* orthorhombic TaNa3Se2Po2 (space group #42): GGA-PBEsol (remark: doubtful) static k value 14.0
* KCuC2 (space group P42/mmc): r²SCAN volume per atom 22.5 A^3/atom; vs measured: volume 22.92 Å³/atom (diffraction)
* monoclinic CoGe2N2S2 (space group #12), under 2 GPa: r2SCAN+rVV10 (remark: without LO-TO splitting) ω_max(Γ) 735 cm⁻¹
* cubic IrNaK2F6 (space group #225): PET-MAD-S 1.6 (machine-learned potential) E_form -2.55 eV per atom
* hexagonal Zr3Ta2HfN6 (space group #187), fixed HfTa2Nb3N6 cell: GGA-PBEsol ρ(300 K) 25.4 uOhm cm
* rhombohedral MgTe (space group #166), uniaxial strain ε = -1% along [11-20]: r2SCAN+rVV10 calculated Eg 2.45 eV; vs measured: unstrained MgTe (F-43m): band gap 3.67 eV (2 K)
* PtNi2Ge3 (space group P4/mmm): HSEsol stiffness matrix element C33 203.5 GPa, stiffness matrix element C44 7.50 GPa, Poisson's ratio from the Hill-averaged bulk and shear moduli 0.468, longitudinal wave velocity of the polycrystalline aggregate 4.026 km s⁻¹, shear sound speed (polycrystalline) 0.987 km s⁻¹, θD^el 141.9 K
* PbSb2O6 (space group C2/m): vdW-DF2 (remark: without LO-TO splitting) ω_max(Γ) 676 cm⁻¹
* rhombohedral MoV2N3 (space group #155), fixed Ta2MoN3 cell: PET-MAD-S 1.6 (machine-learned potential) softest optical mode frequency at q = 0 (negative if unstable) 205.3 cm⁻¹
* 6H-Ta2Ba4O9 (space group #176): r2SCAN+D3(BJ)-ATM E_form -3.26 eV per atom
* orthorhombic TiHf3Ba4O12 (space group #38): GGA-PBEsol (remark: without LO-TO splitting) ω_max(Γ) 729 cm⁻¹
* orthorhombic ZnCu2SiS2Se2 (space group #42), under 4 GPa: DD-PBE0 calculated Eg 1.99 eV